Calculated properties

PBEsol run on tetragonal O8Rb3Ta [I-42m] finished: elastic constant C33 = 42.65 GPa, elastic constant C44 = 10.31 GPa, Poisson's ratio νH in the Hill approximation = 0.302, polycrystalline longitudinal sound velocity = 3.309 km/s, isotropic aggregate VS = 1.761 km/s, Debye temperature derived from elastic moduli = 229.8 K
MS1 run on trigonal C2MoTa [P3m1] finished: enthalpy of formation = 0.12 eV per atom
r2SCAN+rVV10 run on ilmenite-type O3SnZn finished: calculated bandgap = 2.20 eV [experiment: band gap = 3.7 eV (powder, optical absorption)]
optB88-vdW run on tetragonal C6NbTa3V2 [P4mm] finished: DOS within ~0.4 eV of EF = 0.483 states/eV per atom